DFT results

crystal; symmetry; system; experimental value; theory; remark; result
PbBr2; P42/mnm, No. 136; +1% (001) biaxial strain; unstrained PbBr2 (Pnma): volume = 30.34 Å³/atom (diffraction); MACE-MPA-0+D3(BJ) (machine-learned potential); -; mean atomic volume 38.4 Å³ per atom
PtCuAl3; P3m1; +2% biaxial strain in the (0001) plane; -; PET-OMAD-S (machine-learned potential); -; "ΔE vs. the undeformed cell 9.109 meV atom⁻¹; average in-plane normal stress (+ tensile, − compressive) 4.652 GPa"
β-Si3N4; -; starting from the P63 structure; static permittivity = 7.9 (ceramic, hot-pressed, at 10 GHz); DFT-PBEsol; -; static ε_r 8.3
ordered W0.5Mo0.5Se0.75Te1.25; P3m1, No. 156; -1% [0001] uniaxial strain; -; optB88-vdW; -; m_e* 0.47 m_0
InN; P63/mmc, No. 194; -; -; MS2; doubtful: it includes the strain energy of another functional's geometry; E − E_WZ 312.4 meV atom⁻¹
GaS; P63mc, No. 186; in the unit cell of GaSe; unstrained GaS (beta, hexagonal layered, P63/mmc): electronic permittivity = 6.54 (single crystal, in the basal plane, 300 K, refractive index dispersion from transmission and reflection); PBE+D3(BJ); doubtful; average high-frequency dielectric constant 6.131
AgCr5O8; Pmna, No. 53; -; -; PBE+U; -; net magnetic moment μ 1.07 μ_B/atom
Hf4TiSe10; -; sheet, +2% biaxial strain in its plane; -; DFT (r2SCAN); -; calculated energy band gap 0.63 eV
hexagonal ZnTe; P63mc, No. 186; +1.5% (0001) biaxial strain; ZnTe (P63mc): band gap = 2.3 eV (nanostructure, micro-photoluminescence of single nanowires at room temperature); DFT-PBEsol; -; calculated lowest direct bandgap 1.196 eV
MgZn6O7; C2/m, No. 12; in the unit cell of CdZn6O7; -; DFT-PBE; -; "average distance from each atom to its closest neighbor 2.189 Å; mean bond length between the Mg site and its 6 nearest neighbours 2.180 Å"
AgCuAl; C2/m, No. 12; -1.5% (001) biaxial strain; -; DFT-PBEsol; doubtful; ΔE vs. the undeformed cell 2.295 meV atom⁻¹
ordered Hf0.75Zr0.25O2; P-4m2, No. 115; at 6 GPa; -; DFT (r2SCAN); -; "a 3.545 Å; c-axis length 10.23 Å; density 9.745 g/cm^3; average distance from each atom to its closest neighbor 2.056 Å; mean bond length between the Zr site and its 4 nearest neighbours 2.065 Å"
ordered Ge0.5Si2.5N4; Pm, No. 6; -1.5% (001) biaxial strain; -; DFT (LDA); -; calculated lowest direct bandgap 4.107 eV
ordered CuIn0.5Ga0.5O2; P-3m1, No. 164; -; -; DFT (r2SCAN); -; heat of formation -1.36 eV atom⁻¹
Cd2ZnTe3; Cm, No. 8; -; -; PET-MAD-S 1.6 (machine-learned potential); without LO-TO splitting; highest optical phonon frequency at Γ 172 cm⁻¹
ZnSiSe3; Cm, No. 8; at 1.5 GPa; -; optB88-vdW; -; harmonic average of the effective mass of holes over crystal directions 0.504 m_0